Calculated properties

## ReNaF6 [Fm-3m]
DFT-r2SCAN results
lattice constant a: 8.304 Å
lab value: a = 8.18 Å (powder X-ray diffraction)

## Au3Ca4Sb [I4/mmm], silver on the gold site (14-fold site), 1 of 12 replaced
DFT-r2SCAN results
lattice constant a: 5.239 Å
lattice constant c: 14.50 Å
mean distance from the doped site to its 14 nearest neighbours: 3.410 Å
change in volume per atom: 0.235 %

## Pd2SrGe2 [I4/mmm], potassium on the strontium site, 1 of 5 replaced
DFT-r2SCAN results
lattice constant a: 4.388 Å
lattice constant c: 10.39 Å
mean distance from the doped site to its 18 nearest neighbours: 3.452 Å
change in volume per atom: 0.488 %

## AgNi2Sc [P4/mmm], hafnium on the scandium site, 1 of 8 replaced
DFT-r2SCAN results
lattice constant a: 3.996 Å
lattice constant c: 3.550 Å
mean distance from the doped site to its 12 nearest neighbours: 2.713 Å
change in volume per atom: 0.460 %